Benchmark for Pt3Ga (P4/mbm)

Volume
- calculated, DFT-PBE: 15.35 Å³/atom
- calculated, DFT (r2SCAN): 14.96 Å³/atom
- lab: 14.76 Å³/atom (diffraction)